Calculations on the (110) face of 3C-SiC (F-43m) (hydrogen-terminated film, 9.3 Å thick) with HSE06@PBE yield a calculated energy gap of 2.99 eV. Experiment gives bulk SiC (cubic 3C zincblende, F-43m) a band gap of 2.4 eV.